DFT results

crystal & space group & case & functional & remark & result & experiment \\
\hline
Fe2O6Si & P312 & - & r²SCAN+U & - & maximum on-site magnetic moment 4.05 μ_B; saturation magnetisation μ_0M_s 0.00 T; energy change from FM to the most stable non-FM ordering -33 meV per magnetic atom & - \\
FeVO3 & R-3 & - & r²SCANh & - & heat of formation -2.34 eV/atom & - \\
strontium iodate (Sr(IO3)2) & P3 & - & HSE06+D3 & - & average volume per atom 16.2 Å3/atom & Sr(IO3)2 (P-1): volume 16.06 Å³/atom (296 K, diffraction) \\
Tl2CuNiCl6 (thallium copper nickel chloride) & P4/mmm & - & r2SCAN & - & average volume per atom 22.4 Å3/atom & - \\
CoFe2O4 & Imma & transition: Curie & r²SCAN+U linear response, Monte Carlo & - & Curie temperature from linear response 687 K & CoFe2O4 (Fd-3m): Curie temperature 793 K \\
Na2ZnSnS4 & I-4 & - & HSE06 with spin-orbit coupling & - & calculated band gap E_g 3.13 eV & band gap 3.1 eV (tetragonal) \\
LiMnRe3O12 (lithium manganese rhenium oxide) & P1 & - & r²SCAN+U & - & energy change from FM to the most stable non-FM ordering -2 meV per magnetic atom & - \\
BiIrSe & Pca21 & - & r²SCAN+rVV10 & - & average volume per atom 21.1 Å3/atom & - \\
SrF2 & P4/nmm & - & r2SCAN & - & incompressibility 69 GPa & SrF2 (Fm-3m): bulk modulus 74 GPa \\
Hg3Ni2Te2Cl6 & P-3m1 & - & r2SCAN & - & maximum on-site magnetic moment 1.60 μ_B; saturation magnetisation μ_0M_s 0.00 T; energy change from FM to the most stable non-FM ordering -1 meV per magnetic atom & - \\
niobium dioxide fluoride (NbO2F) & Amm2 & - & HSE06 & - & calculated direct band gap 4.49 eV & NbO2F (alloy, Pm-3m): band gap 3.29 eV (UV-vis diffuse reflectance) \\
K2PdP2 (potassium palladium phosphide) & Immm & - & PBE & - & ρ 3.60 g/cm³; energy relative to competing phases 156 meV/atom; cohesive energy of the solid 2.87 eV/atom; electronic DOS g(E_F) 0.61 per eV per atom & K2PdP2 (K2PdAs2 type, Cmcm): density 3.142 g/cm³ (X-ray) \\
BaSeO3 & P21/m & - & HSE06 & - & net magnetization 0.00 Bohr magnetons per atom & - \\
K3AcBr6 (potassium actinium bromide) & C2/m & - & r²SCAN0 & - & heat of formation -2.20 eV/atom & - \\
Zr2NiSb3 (zirconium nickel antimonide) & P-4m2 & spin polarization neglected & r2SCAN & - & modulus of elasticity in shear 38 GPa; Young's modulus 102 GPa & - \\
MnFeCl4 & P-421m & - & r²SCAN+U & - & maximum on-site magnetic moment 4.49 μ_B; saturation magnetisation μ_0M_s 0.00 T; energy change from FM to the most stable non-FM ordering -31 meV per magnetic atom & - \\
RaThF6 (radium thorium fluoride) & R-3m & - & r²SCAN+rVV10 & - & net magnetization 0.00 Bohr magnetons per atom & - \\
BaCu2Fe2S5 (barium copper iron sulfide) & Imma & - & r2SCAN & - & maximum on-site magnetic moment 2.94 μ_B; saturation magnetisation μ_0M_s 0.00 T; magnitude of the spin polarization at the Fermi level 0.0 %; energy change from FM to the most stable non-FM ordering -343 meV per magnetic atom & - \\
ilmenite sodium metaantimonate & - & - & PBEsol & - & average volume per atom 13.2 Å3/atom & volume 12.92 Å³/atom (diffraction) \\
I7STa3 & P3m1 & - & r²SCAN+rVV10 & - & ρ 7.24 g/cm³; energy relative to competing phases -9 meV/atom; cohesive energy of the solid 4.14 eV/atom & - \\
Li-Ru-In compound LiRuIn2 & Fm-3m & - & PBE & - & ρ 8.08 g/cm³; energy relative to competing phases 55 meV/atom; cohesive energy of the solid 3.39 eV/atom; electronic DOS g(E_F) 0.52 per eV per atom & - \\
NaCrF3 (sodium chromium fluoride) & Pnma & - & r2SCAN & - & net magnetization 0.00 Bohr magnetons per atom & - \\
YTiSi (yttrium titanium silicide) & P4/nmm & - & r²SCAN+rVV10 & - & heat of formation -0.75 eV/atom & - \\
ZrTaNi2Si2 & P-62m & - & r2SCAN & - & average volume per atom 14.1 Å3/atom & - \\
Sr2MnPdSi & Cmcm & - & PBE & - & calculated band gap E_g 0.00 eV & - \\
trirutile-type F6LiV2 & - & - & r²SCAN+rVV10 & - & ρ 3.74 g/cm³; energy relative to competing phases -23 meV/atom; cohesive energy of the solid 5.12 eV/atom; electronic DOS g(E_F) 0.30 per eV per atom & - \\
cobalt diarsenide (CoAs2) & Pbca & - & r2SCAN & - & calculated direct band gap 0.58 eV & CoAs2 (P21/c): band gap 0.35 eV (thermal gap, approximate) \\
PdCl2 & Imma & - & r²SCAN+rVV10 & - & average volume per atom 22.2 Å3/atom & PdCl2 (Pnnm): volume 23.33 Å³/atom (diffraction) \\
Fe3O9Rb2Si2 & P-3m1 & - & r2SCAN & the magnetic order is undecided & net magnetization 0.00 Bohr magnetons per atom & - \\
ZnGeN2 & I-42d & - & r²SCANh & - & calculated direct band gap 2.87 eV; ρ 6.13 g/cm³; energy relative to competing phases 8 meV/atom & ZnGeN2 (Pna21): band gap 3.2 eV \\
KMgP (potassium magnesium phosphide) & P4/nmm & - & r²SCANh & - & heat of formation -0.82 eV/atom & - \\
Cs2Pd3Se4 (cesium palladium selenide) & R-3m & - & r2SCAN & - & heat of formation -0.86 eV/atom & - \\